Computed values

crystal	space group	functional	remark	average volume per atom [Å³ per atom]	observed
Pb3Sc4O9	R-3m, #166	PBEsol	-	14	-
Sc2WBiO8	Cmmm, #65	PBEsol	-	12	-
Co3Pt5	P4/mmm, #123	PBEsol	-	13	-
La4PdSeO2	P2/m, #10	PBEsol	-	21	-
AgCdInS3	Cm, #8	PBEsol	-	24	-
Sc4Tl3InSe8	R-3m, #166	r2SCAN	-	26	-
PtPdSeS3	Cm, #8	rev-vdW-DF2	-	20	-
Zr3VN	C2/m, #12	PET-OMat-S (machine-learned potential)	-	18	-
ordered Cs0.5Rb0.5CdP	C2/m, #12	r2SCAN	-	31	-
MgCu2SiS2TeSe	Cm, #8	PBEsol	-	21	-
ordered Cd0.25Hg0.75S0.25Te0.75	Amm2, #38	HSE06	-	33	-
PtCo2NiIrAl5	Cm, #8	MACE-MPA-0 (machine-learned potential)	-	13	-
LaZrSi	P4/nmm, #129	r2SCAN	-	25	-
LaPdSi	I41md	PBEsol	-	22	-
CoNi2Se4	C2/m	PBEsol	-	16	-
MgHg4O5	I4/m	PBEsol	-	14	-
ordered Sn0.5Ge0.5PtO4	Immm, #71	HISS	-	10	-
Rb2ReBr6	Fm-3m	LDA	not the ground state	29	-
YZrBi	P4/nmm, #129	r2SCAN	-	27	-
MgLuAlO4	R3m, #160	r2SCAN	-	11	-
CdPbAsP	Cc, #9	PET-OMat-S (machine-learned potential)	-	29	-
CoNi3Si4	Pmc2_1, #26	PBEsol	-	12	-
ZrSiO4	I41/amd	PBEsol	-	11	volume = 10.93 Å³/atom (diffraction)
MgTlO6I	P312, #149	SevenNet-0 (machine-learned potential)	-	13	-